Computed values

[r2SCAN+rVV10] LiBaSb (space group P63/mmc): volume = 31.6 Å³/atom [experimental value: volume 31.22 Å³/atom (293 K, diffraction)]
[DFT-PBE] RbNaFe2O4 (space group C2221): volume = 16.0 Å³/atom
[r2SCAN+rVV10] HeLiBr (space group P63mc): volume = 18.3 Å³/atom
[DFT-PBE] LaIrAl (space group P4/nmm): volume = 23.1 Å³/atom